{"compound": "NaInF₂Cl₂", "space_group": "P4/mmm, tetragonal", "method": "DFT (PBEsol)", "computed minimum vertical band gap [eV]": 3.276}
{"compound": "ZnZrO3", "space_group": "R-3", "method": "HSE06 hybrid DFT", "computed band gap E_g [eV]": 5.7}
{"compound": "Rh₂In₃", "space_group": "P3̄m1, trigonal", "system": "-2.4% [0001] uniaxial strain", "method": "DFT-LDA", "computed band gap E_g [eV]": 0.0}
{"compound": "KBaSrLa₃Ca₆", "space_group": "I4mm, tetragonal", "method": "r2SCAN+rVV10+SOC", "volume per atom [Å³ per atom]": 46}
{"compound": "Na₂ZnSnSe₂S₂", "space_group": "C2, monoclinic", "method": "DFT (PBEsol)", "m_e* [mₑ]": 0.20}
{"compound": "Mo₂RuNi", "space_group": "Pmmm, orthorhombic", "method": "revTPSS", "ΔH_f [eV/atom]": 0.0}
{"compound": "Sn₂GePb₅", "space_group": "Cmm2, orthorhombic", "system": "under biaxial strain of +3% in the (001) plane, other dimensions fixed", "method": "DFT (PBEsol)", "minimum optical phonon frequency ω_min at the Γ point (imaginary modes negative) [cm-1]": 11.95}
{"compound": "GeSi₄C", "space_group": "Cm, monoclinic", "method": "HSE06 hybrid DFT", "polycrystalline shear modulus in the Voigt-Reuss-Hill approximation [GPa]": 84.93, "Hill-averaged Young's modulus [GPa]": 205.4, "Poisson's ratio ν_H in the Hill approximation": 0.209, "theoretical Vickers hardness (H_v, empirical model) [GPa]": 12.82, "aggregate compressional wave velocity V_P [km s⁻¹]": 8.415, "S-wave velocity of the polycrystalline material [km s⁻¹]": 5.101}
{"compound": "Y₆WO₁₂", "space_group": "R3̄, rhombohedral", "system": "+3% equibiaxial strain in (112̄0)", "method": "DFT (PBEsol)", "volume per atom [Å³ per atom]": 14, "experiment": "unstrained Y6WO12 (R-3): volume = 13.45 Å³/atom (diffraction)"}
{"compound": "AsSbSeTe2", "space_group": "C2/m", "method": "HSE06+D3(BJ)", "computed minimum vertical band gap [eV]": 0.309, "harmonic average of the effective mass of holes over crystal directions [mₑ]": 0.064}
{"compound": "Hf2ZnIn", "space_group": "P4/mmm", "method": "r2SCAN+rVV10", "volume per atom [Å³ per atom]": 19}
{"compound": "Ta2CrCo", "space_group": "Fm-3m", "system": "on the lattice of Ta2CrRu", "method": "r2SCAN meta-GGA", "⟨d_NN⟩ [Å]": 2.701, "⟨d_NN⟩ (Co site, 8-fold coordination) [Å]": 2.701}
{"compound": "Rh4Bi4Se3S", "space_group": "R3", "method": "r2SCAN meta-GGA", "remark": "without LO-TO splitting", "highest-frequency Γ mode without LO–TO splitting [cm-1]": 290}
{"compound": "HfPt₃S₈", "space_group": "P3̄m1, trigonal", "system": "-3% equibiaxial strain in (0001)", "method": "r2SCAN+D3(BJ)", "remark": "without LO-TO splitting", "highest-frequency Γ mode without LO–TO splitting [cm-1]": 360}
{"compound": "TiGeO₄", "space_group": "I4̄m2, tetragonal", "system": "-1.2% equibiaxial strain in (110)", "method": "r2SCAN meta-GGA", "computed band gap E_g [eV]": 2.8}
{"compound": "In2Ga5Sb4As3", "space_group": "Cm", "method": "r2SCAN meta-GGA", "ΔH_f [eV/atom]": -0.3}
{"compound": "TiPdCoGa", "space_group": "F4̄3m, cubic", "method": "r2SCAN meta-GGA", "volume per atom [Å³ per atom]": 14}
{"compound": "Fe3PtPd2", "space_group": "Cmmm", "method": "optB88-vdW", "density of states within about 0.2 eV of the Fermi energy [states/eV per atom]": 0.641, "electron spin polarization in an energy window around E_F [%]": -52.08, "max. atomic spin moment m_s [μB]": 2.866}
{"compound": "Mn₃FeAl₄", "space_group": "P4/mmm, tetragonal", "system": "+1.5% equibiaxial strain in (110)", "method": "SevenNet-0 (machine-learned potential)", "minimum optical phonon frequency ω_min at the Γ point (imaginary modes negative) [cm-1]": 98.17}
{"compound": "Au₂AgAl", "space_group": "P4/mmm, tetragonal", "method": "r2SCAN meta-GGA", "density of states within about 0.2 eV of the Fermi energy [states/eV per atom]": 0.251, "Drude plasma energy ħω_p averaged over directions [eV]": 7.752, "ab-plane unscreened plasma frequency [eV]": 8.090, "c-axis Drude plasma frequency [eV]": 7.026, "orientation-averaged ρλ product [10⁻¹⁶ Ω m²]": 10.58, "(ρλ)_ab [10⁻¹⁶ Ω m²]": 9.714}
{"compound": "V₆CN₂", "space_group": "P3̄1m, trigonal", "method": "HISS+SOC", "volume per atom [Å³ per atom]": 10}
{"compound": "W₂Se₅O", "space_group": "I4/mmm, tetragonal", "method": "r2SCAN meta-GGA", "remark": "doubtful: the cell and its end members may not have kept one structure", "mixing energy relative to WO₃ and WSe₃ in the Pm3̄m structure [meV/atom]": 59.97}
{"compound": "HfMo5Ga2", "space_group": "P-4m2", "system": "on the lattice of HfCr5Ga2", "method": "r2SCAN meta-GGA", "remark": "doubtful", "density of states within about 0.2 eV of the Fermi energy [states/eV per atom]": 0.461}
{"compound": "YRu₂Ga₂C", "space_group": "P4/mmm, tetragonal", "method": "DFT-LDA", "remark": "doubtful: it includes the strain energy of another functional's geometry", "ΔH_f [eV/atom]": -0.4}